Computed values

## MnNi2Co in I4/mmm
GGA-PBEsol results
C12: 176.3 GPa
C13: 150.6 GPa
C33: 340.5 GPa
C44: 150.1 GPa
largest single-site spin moment (m_max): 2.542 μB
Poisson's ratio (Voigt–Reuss–Hill average): 0.275

## FeNi2Sb in Fm-3m
r²SCAN results
remark: not the ground state
C12: 153.3 GPa
C44: 73.10 GPa
largest single-site spin moment (m_max): 3.093 μB
Poisson's ratio (Voigt–Reuss–Hill average): 0.387
polycrystalline longitudinal elastic wave velocity v_l: 4.859 km/s
polycrystalline transverse sound velocity: 2.083 km/s

## CdMnAu2 in Fm-3m
GGA-PBEsol results
C12: 125.3 GPa
C44: 60.12 GPa
largest single-site spin moment (m_max): 3.893 μB
Poisson's ratio (Voigt–Reuss–Hill average): 0.423

## USb in Pm-3m
rVV10 results
C12: 53.73 GPa
C44: 26.11 GPa
largest single-site spin moment (m_max): 2.546 μB
Poisson's ratio (Voigt–Reuss–Hill average): 0.331
polycrystalline longitudinal elastic wave velocity v_l: 3.224 km/s
polycrystalline transverse sound velocity: 1.619 km/s
lab value: USb (Fm-3m): ordered moment 2.85 μB (for U)

## VFeCoGe in P4mm
GGA-PBEsol results
C12: 232.4 GPa
C13: 156.3 GPa
C33: 409.2 GPa
C44: 73.21 GPa
largest single-site spin moment (m_max): 0.871 μB
Poisson's ratio (Voigt–Reuss–Hill average): 0.387

## MnRhCoGe in F-43m
r²SCAN results
C12: 162.0 GPa
C44: 108.7 GPa
largest single-site spin moment (m_max): 3.610 μB
μ_orb of the most magnetic element: 0.017 μB
Poisson's ratio (Voigt–Reuss–Hill average): 0.320
polycrystalline longitudinal elastic wave velocity v_l: 5.690 km/s

## CoCu3 in Pm-3m
r²SCAN results
C12: 137.2 GPa
C44: 92.93 GPa
largest single-site spin moment (m_max): 1.791 μB
Poisson's ratio (Voigt–Reuss–Hill average): 0.327
polycrystalline longitudinal elastic wave velocity v_l: 5.228 km/s
polycrystalline transverse sound velocity: 2.654 km/s

## Mn3Si in Pm-3m
r²SCAN results
C12: 24.16 GPa
C44: 132.3 GPa
largest single-site spin moment (m_max): 2.942 μB
Poisson's ratio (Voigt–Reuss–Hill average): -0.002
polycrystalline longitudinal elastic wave velocity v_l: 5.469 km/s
polycrystalline transverse sound velocity: 3.871 km/s
lab value: Mn3Si (D0_3, Fm-3m): ordered moment 1.72 μB (for Mn, 4.2 K, C site)

## CdFeIr2 in Fm-3m
GGA-PBEsol results
C12: 213.2 GPa
C44: 111.2 GPa
largest single-site spin moment (m_max): 3.165 μB
Poisson's ratio (Voigt–Reuss–Hill average): 0.374
polycrystalline longitudinal elastic wave velocity v_l: 4.503 km/s
polycrystalline transverse sound velocity: 2.020 km/s

## FeCo2Ni in P4/mmm, on the lattice of WCo2Ni
r²SCAN results
C12: 148.3 GPa
C13: 158.2 GPa
C33: 195.3 GPa
C44: 138.2 GPa
largest single-site spin moment (m_max): 2.980 μB
Poisson's ratio (Voigt–Reuss–Hill average): 0.341

## MnSn2 in P4/mmm
GGA-PBEsol results
remark: not the ground state
C12: 38.67 GPa
C13: 34.02 GPa
C33: 125.4 GPa
C44: 15.44 GPa
largest single-site spin moment (m_max): 2.939 μB
Poisson's ratio (Voigt–Reuss–Hill average): 0.321
lab value: MnSn2 (tetragonal, I4/mcm): ordered moment 2.3 μB (for Mn, neutron diffraction)

## SnFe3 in Pm-3m
GGA-PBEsol results
C12: 148.3 GPa
C44: 107.2 GPa
largest single-site spin moment (m_max): 2.199 μB
Poisson's ratio (Voigt–Reuss–Hill average): 0.322
polycrystalline longitudinal elastic wave velocity v_l: 5.406 km/s
polycrystalline transverse sound velocity: 2.768 km/s
lab value: SnFe3 (D0_19, P63/mmc): ordered moment 2.27 μB (for Fe, 77 K)